Calculations on a 2D sheet of CrGaS2Cl2 with PBEsol+U yield a magnetic moment of 0.5 Bohr magnetons per atom. Calculations on tetragonal Sr2FeCoO6 in P4/mmm, No. 123 with DFT (PBE) yield a magnetic moment of 0.6 Bohr magnetons per atom. When SrFe0.5Co0.5O3 (alloy, Pm-3m) is measured, the saturation moment per atom is 0.604 μB. Calculations on MnSe2O6 in P21/c (+3% uniaxial strain along [001]) with LAK yield a magnetic moment of 0.3 Bohr magnetons per atom. Calculations on hexagonal SrFe9As3P2 in P6_3/mmc, No. 194 with DFT (PBE) yield a magnetic moment of 0.0 Bohr magnetons per atom. With DFT (PBE), we obtain for orthorhombic CeSi (cerium monosilicide) in Pnma, No. 62 (uniaxial strain ε = -1% along [010]) a magnetic moment of 0.4 Bohr magnetons per atom. In the lab, unstrained CeSi (orthorhombic FeB-type, Pnma) shows a saturation moment per atom of 0.875 μB (single crystal). With DFT (PBEsol), we obtain for CuInO2 in P-6m2 (remark: doubtful) a magnetic moment of 0.1 Bohr magnetons per atom. With DFT (PBEsol), we obtain for MnCoPtNi in Pmm2 (-0.5% biaxial strain in the (100) plane) a magnetic moment of 1.5 Bohr magnetons per atom. With DFT (PBE), we obtain for rhombohedral Ti5Fe4Sb4 in R3m, No. 160 a magnetic moment of 0.1 Bohr magnetons per atom. With DFT (LDA), we obtain for trigonal V2Pt2SSe7 in P3m1, No. 156 a magnetic moment of 0.2 Bohr magnetons per atom. Calculations on hexagonal Mn6GaSn in P-6m2, No. 187 with DFT (PBEsol) yield a magnetic moment of 1.0 Bohr magnetons per atom. Calculations on monoclinic Cr5Tl7O12 in C2/m, No. 12 with DFT (r2SCAN) yield a magnetic moment of 0.6 Bohr magnetons per atom. Calculations on trigonal CoAgCuPd in P3m1, No. 156 (+1.6% biaxial strain parallel to (0001)) with DFT (PBE) yield a magnetic moment of 0.5 Bohr magnetons per atom. With DFT (LDA), we obtain for cubic MgMn2Se4 in Fd-3m, No. 227 (FM state) a magnetic moment of 0.6 Bohr magnetons per atom. With DFT (PBEsol), we obtain for monoclinic HfVO4 in Pc, No. 7 ((001) biaxial strain, ε_∥ = -3%, ε_⊥ = 0) a magnetic moment of 0.2 Bohr magnetons per atom. Calculations on orthorhombic Mg3NiSi2O8 in Pmc2_1, No. 26 with DFT (r2SCAN) yield a magnetic moment of 0.1 Bohr magnetons per atom. With DFT (r2SCAN), we obtain for a 2D sheet of MnFeBr4 (in-plane uniaxial ε = +4%, ⊥ shortest lattice translation, other dimensions kept constant) a magnetic moment of 1.5 Bohr magnetons per atom. Calculations on cubic terbium dihydride (-2.25% biaxial strain parallel to (111)) with DFT (PBEsol) (remark: not the ground state) yield a magnetic moment of 2.0 Bohr magnetons per atom. Calculations on MnAlF5 in Cmcm with PBE+U yield a magnetic moment of 0.0 Bohr magnetons per atom. With MS2, we obtain for FeO in Fm-3m a magnetic moment of 2.0 Bohr magnetons per atom. With DFT (PBEsol), we obtain for tetragonal Co2Cu in P4/mmm, No. 123 a magnetic moment of 1.2 Bohr magnetons per atom. Calculations on SrCoNO2 in P4/mmm (+2.4% uniaxial strain along [110], other dimensions held) with DFT (PBEsol) yield a magnetic moment of 0.1 Bohr magnetons per atom. Calculations on L10 iron palladium with DFT (PBE) yield a magnetic moment of 1.6 Bohr magnetons per atom. Measurements on FePd (alloy, Fm-3m) find a saturation moment per atom of 1.685 μB (magnetic induction). With r2SCAN+rVV10, we obtain for Cr2OSeI2 in Pmm2 a magnetic moment of 1.0 Bohr magnetons per atom. Calculations on orthorhombic Rb2NiSn2O6 in C222_1, No. 20 with DFT (r2SCAN) yield a magnetic moment of 0.2 Bohr magnetons per atom. With DFT (PBEsol), we obtain for cubic Mg4VN4 in P-43m, No. 215 (-1.2% biaxial strain parallel to (001)) a magnetic moment of 0.1 Bohr magnetons per atom. With DFT (PBE), we obtain for cubic PdNi3 in Fm-3m, No. 225 (at 12 GPa) a magnetic moment of 0.5 Bohr magnetons per atom. Measurements on Ni0.75Pd0.25 (alloy, Fm-3m) at ambient pressure find a saturation moment per atom of 0.59 μB. With DFT (PBE), we obtain for rhombohedral EuPbTe2 in R-3m, No. 166 (uniaxial strain ε = +0.8% along [0001]) a magnetic moment of 1.8 Bohr magnetons per atom. With DFT (PBEsol), we obtain for Cu2Sb-type manganese aluminum germanide in P4/nmm, No. 129 (uniaxial strain ε = -3% along [001]) a magnetic moment of 0.5 Bohr magnetons per atom. Experimentally, unstrained MnAlGe (Cu2Sb type, P4/nmm) has a saturation moment per atom of 0.567 μB. With PBE+U, we obtain for orthorhombic CoZnCrO4 in Imma, No. 74 a magnetic moment of 0.0 Bohr magnetons per atom. With AM05, we obtain for orthorhombic CoNiGeSi in Pmm2, No. 25 ((010) biaxial strain, ε_∥ = +2.4%, ε_⊥ = 0) a magnetic moment of 0.1 Bohr magnetons per atom. With DFT (PBE), we obtain for hexagonal DyLaRu6C4 in P6/mmm, No. 191 (+1.2% biaxial strain parallel to (11-20)) a magnetic moment of 0.4 Bohr magnetons per atom. Calculations on orthorhombic MnFe2 in Fmmm, No. 69 with AM05 yield a magnetic moment of 1.7 Bohr magnetons per atom.